Crystal & Symmetry & Case & measured & Functional & Remark & Result \\
\hline
ZnIn₂O₄ (zinc indate) & Pnma & at 1.5 GPa & - & GGA-PBEsol & - & maximum first-shell bond length around oxygen 2.243 Å; relative change in volume ΔV/V0 -1.371 % \\
HfZr2TiO8 & C222 & +3.6% biaxial strain in the (001) plane & - & SevenNet-0 (machine-learned potential) & - & cell volume per atom 14.3 Å3/atom \\
Sr3Ni8Sn4 & P63mc & - & - & GGA-PBE & - & a-axis length 9.115 Å; lattice constant c 7.696 Å \\
Sn₃SiGe₂ & Imm2 & (001) plane strained biaxially by -1% & - & GGA-PBEsol & - & maximum first-shell bond length around silicon 2.593 Å; out-of-plane strain ε⊥ for the (001) orientation 0.933 % \\
Sn2GeSiO8 & Cmm2 & - & - & mBJ & - & hole effective mass (harmonic mean over directions) 1.947 m0 \\
K₂SnBr₆ (potassium hexabromostannate(IV)) & P2₁/c & (001) plane strained biaxially by -1.5% & - & vdW-DF-C09 & doubtful & hole effective mass (harmonic mean over directions) 3.490 m0 \\
RuPb2TaO6 & Fm-3m & -1% biaxial strain in the (111) plane & - & GGA-PBE & - & magnetic moment 0.10 μB/atom \\
W₃MoTeSe₇ & Pm & (001) plane strained biaxially by +3% & - & GFN1-xTB (tight binding) & doubtful: it relaxed to a cell whose proportions differ from the given one's by over 8% & cell volume per atom 20.0 Å3/atom \\
Pb₂CuO₂Cl₂ & I4/mmm & cell parameters taken from Ca₂CuO₂Cl₂ & - & GGA-PBE & - & calculated band gap 0.00 eV \\
LaMnGa₂ & P4/mmm & - & - & GGA-PBEsol & - & magnetic moment 0.78 μB/atom \\
Ca₂V₃O₈ & C2/m & - & - & r²SCAN & - & magnetic moment 0.23 μB/atom \\
SiGe & P6̄m2 & (101̄0) plane strained biaxially by +0.8% & - & LDA & doubtful: the gap is so narrow that the bands may be crossed or inverted & calculated direct band gap 0.344 eV \\
Sn₃Si₇ & I4̄m2 & uniaxial strain ε = +1.5% along [001] & - & PET-OMAD-S (machine-learned potential) & - & cell volume per atom 23.9 Å3/atom \\
TlBiSe₂ (thallium bismuth diselenide) & R3̄m & (0001) plane strained biaxially by +2% & unstrained TlBiSe2 (rhombohedral, R-3m): a = 4.24, c = 22.33 Å & GGA-PBEsol & - & a-axis length 4.322 Å; lattice constant c 21.56 Å; ρ 8.158 g/cm³; mean nearest-neighbor separation 3.023 Å; distance from selenium to the closest atom in its first coordination shell 2.968 Å; maximum first-shell bond length around selenium 3.190 Å \\
SrBiO2I & Cmcm & +1% biaxial strain in the (010) plane & unstrained SrBiO2I (Cmcm): volume = 22.80 Å³/atom (diffraction) & SevenNet-0 (machine-learned potential) & - & cell volume per atom 24.4 Å3/atom \\
InS & - & sheet, +1.5% uniaxial strain in its plane, at right angles to a shortest lattice vector & - & GGA-PBE & - & softest optical mode frequency at q = 0 (negative if unstable) 42.42 cm-1 \\
W₂CoAg & Pmmm & - & - & GGA-PBEsol & doubtful: it includes the strain energy of another functional's geometry & heat of formation 0.45 eV per atom \\
BaBiO₃ (barium bismuth oxide) & Pm3̄m & initial space group R32 & - & MACE-MPA-0 (machine-learned potential) & - & ΔE relative to Fm3̄m 0.00 meV atom⁻¹ \\
TlCu₄S₃ & P4/mmm & - & - & WC & doubtful: it includes the strain energy of another functional's geometry & heat of formation -0.23 eV per atom \\
Cu₆Ir₃Pt & P6̄m2 & at 2 GPa & - & PBE+D3(BJ)-ATM & - & calculated band gap 0.00 eV \\
α-lithium aluminium oxide & R3̄m & (0001) plane strained biaxially by +1.2% & - & HSE06@PBE & - & calculated band gap 7.96 eV \\
Cs₂AgFeCl₆ (caesium silver iron chloride) & P4/mmm & - & - & GGA-PBEsol & - & ρ 4.097 g/cm³; mean nearest-neighbor separation 2.644 Å; a-axis length 4.983 Å; lattice constant c 10.48 Å; ⟨d⟩ from the Fe site to its 6 NNs 2.429 Å \\
CrHf₄NbN₆ & P3̄m1 & - & - & optB86b-vdW & - & magnetic moment 0.15 μB/atom \\
Ag₂In₂Si & Cm & at 8 GPa & - & LDA & - & electronic density of states near the Fermi level (within about 0.2 eV) 0.333 states/eV per atom \\